{"compound": "Au3In", "space_group": "I4/mmm", "experiment": "Au3In (Pmmn): volume = 17.98 Å³/atom (diffraction)", "method": "HSE", "cell volume per atom [A^3/atom]": 18.4}
{"compound": "L12 TiPd₃", "space_group": "Pm3̄m", "system": "-2% biaxial strain in the (001) plane", "experiment": "unstrained TiPd3 (Pm-3m): volume = 13.94 Å³/atom (diffraction)", "method": "revTPSS", "cell volume per atom [A^3/atom]": 14.2}
{"compound": "Hf₃ZnAl₂", "space_group": "P4/mmm", "method": "PET-MAD-S 1.6 (machine-learned potential)", "E_form [eV per atom]": -0.36}
{"compound": "IrZnGa", "space_group": "P6̄2m", "method": "r²SCAN", "cell volume per atom [A^3/atom]": 14.6}
{"compound": "BeHgMgSe3", "space_group": "Imm2", "method": "r²SCAN+rVV10", "remark": "doubtful: it includes the strain energy of another functional's geometry", "E_form [eV per atom]": -0.80}
{"compound": "GaGe2Sb", "space_group": "I-42d", "system": "at 4.5 GPa", "method": "HSE", "calculated bandgap [eV]": 0.64}
{"compound": "CuAgGa₄As₂S₄", "space_group": "C222", "method": "TASK", "orientationally averaged effective hole mass (harmonic average) [mₑ]": 0.401}
{"compound": "SnHf2SiO8", "space_group": "C2/m", "method": "LAK", "calculated bandgap [eV]": 2.92}
{"compound": "Pb₂NiF₆", "space_group": "P3̄", "method": "PBEsol+DMFT", "largest screened d-shell local moment in the paramagnetic phase [Bohr magnetons]": 1.934, "largest instantaneous d-electron local moment [Bohr magnetons]": 1.951}
{"compound": "ZrTaFe₂", "space_group": "P4/mmm", "method": "GGA-PBEsol", "E_form [eV per atom]": -0.21}
{"compound": "KRb3Li2Bi2", "space_group": "Pm", "method": "HSE", "highest Gamma-point phonon wavenumber of the calculated cell [cm^-1]": 413.7, "energy relative to the composition-weighted average of Rb₂LiBi and K₂LiBi in their Cmcm forms [meV per atom]": 2.222}
{"compound": "CdZn₃O₄", "space_group": "P4̄m2", "method": "GGA-PBEsol", "C33 [GPa]": 160.8, "C44 [GPa]": 43.76, "Poisson's ratio νH in the Hill approximation": 0.393, "longitudinal sound velocity vl (polycrystalline) [km/s]": 5.366, "S-wave velocity of the polycrystalline material [km/s]": 2.251, "Debye characteristic temperature from elastic data [K]": 324.7}
{"compound": "HfS₂", "space_group": "Pca2₁", "method": "GGA-PBEsol", "E_form [eV per atom]": -1.51}
{"compound": "Sr₂MgAlIn₂", "space_group": "Cm", "method": "r²SCAN", "shortest bond length from Sr to its first coordination sphere [angstrom]": 3.408, "maximum first-shell Sr–neighbour separation r_max [angstrom]": 4.287}
{"compound": "Li₅Pt", "space_group": "P6̄2m", "method": "DFT-LDA", "E_form [eV per atom]": -0.28}
{"compound": "AgNiTe₂", "space_group": "R3̄m", "method": "GGA-PBEsol", "C13 [GPa]": 74.66, "C33 [GPa]": 107.4, "C44 [GPa]": 32.62, "intraband plasma frequency ωp (isotropic average) [eV]": 5.978, "ωp (basal plane) [eV]": 6.398, "unscreened plasma frequency along c [eV]": 5.034}